Simulation summary

| compound | space group | theory | average volume per atom [Å3/atom] | lab value |
|---|---|---|---|---|
| trigonal Ge2Sn | P-3m1, No. 164 | PBE | 28.1 | - |
| tetragonal TiTaRu2 | P4/mmm, No. 123 | r2SCAN | 15.1 | - |
| orthorhombic ordered Ta0.5Nb0.5As0.5P0.5 | Imm2, No. 44 | PET-OMat-S (machine-learned potential) | 16.9 | - |
| Li2CrF6 | P42/mnm | PET-OMat-S (machine-learned potential) | 10.8 | Li2CrF6 (P21/c): volume 10.38 Å³/atom (diffraction) |